First-principles data

Formula & Symmetry & lab value & Theory & Remark & Average volume per atom [Å³ per atom] \\
\hline
rutile CrO2 & No. 136 & volume = 9.50 Å³/atom (diffraction) & PBEsol & not the ground state & 9.3 \\
Ta2TiVSi4 & No. 25 & - & r2SCAN & - & 14.9 \\
Y2IrNi3 & R-3m & - & HSE06 & - & 15.8 \\
4H-ZnS & P63mc & volume = 19.81 Å³/atom (4-layer polytype, diffraction) & LDA & - & 19.0 \\
Ga2Se2Te & No. 166 & Ga2Se2Te (I41md): volume = 28.26 Å³/atom (diffraction) & rVV10 & - & 24.8 \\
TaGeSi & No. 43 & - & GAM & doubtful: it relaxed to a cell whose proportions differ from the given one's by over 8% & 14.4 \\
Mg2ScAu & No. 216 & - & AM05+SOC & - & 18.8 \\
MoPtNi2 & No. 25 & - & r²SCAN+rVV10 & - & 12.8 \\
In4AuSb4As & No. 44 & - & r2SCAN & - & 32.5 \\
Ag5In & No. 189 & - & r²SCAN+rVV10 & - & 17.6 \\
Au3VS3Se & No. 160 & - & LDA+U & - & 24.0 \\
AlGa3P4 & No. 156 & - & PBEsol & - & 20.2 \\